Simulation summary

According to GGA-PBEsol, TaZrScO6 [P42nm] (at 5 GPa) has a calculated VBM–CBM gap of 3.4 eV. According to HSE06@PBE, WHfO5 [C2/m] (+1% uniaxial strain along [001]) has a calculated VBM–CBM gap of 3.8 eV. At the HSE06+D3 level, O [P42/mnm] (at 6 GPa) shows a calculated VBM–CBM gap of 2.7 eV. At the HSE level, Zn2BaO3 [Immm] (on the lattice of SrZn2O3) shows a calculated VBM–CBM gap of 3.4 eV. At the HSE level, Nb15Co [Cmmm] (-0.8% uniaxial strain along [010]) shows a calculated VBM–CBM gap of 0.0 eV. At the TM level, ordered Hg0.4Cd0.6Se0.6Te0.4 [Cm] (remark: doubtful: the gap is so narrow that the bands may be crossed or inverted) shows a calculated VBM–CBM gap of 0.1 eV. According to WC, SrB2O3F2 [P31m] has a calculated VBM–CBM gap of 7.2 eV. According to rVV10, W3VS6Se2 [P3m1] (at 2 GPa) has a calculated VBM–CBM gap of 0.0 eV. At the GGA-PBEsol level, Cu2PbO3 [Pmmn] shows a calculated VBM–CBM gap of 0.0 eV. At the HSE06+D3(BJ) level, C10H12N2 [Cc] (at 2 GPa) shows a calculated VBM–CBM gap of 3.7 eV. According to r²SCAN, VFeAu4 [Cmmm] has a calculated VBM–CBM gap of 0.0 eV. At the HSE level, Al4ScY3O12 [Pm] shows a calculated VBM–CBM gap of 6.6 eV. According to GGA-PBEsol, Cr2SrKRbO8 [R3m] (+3% biaxial strain in the (0001) plane) has a calculated VBM–CBM gap of 2.9 eV. At the HSE06+D3(BJ) level, ZrS2 [R-3m] shows a calculated VBM–CBM gap of 1.6 eV. In the lab, ZrS2 (1T octahedral layered, P-3m1) shows a band gap of 1.68 eV. According to MGGAC, Mn2NbHf [P4/mmm] has a calculated VBM–CBM gap of 0.0 eV. At the HSE level, CdZn2STe2 [C222] (+2% biaxial strain in the (001) plane, other dimensions held) shows a calculated VBM–CBM gap of 0.6 eV.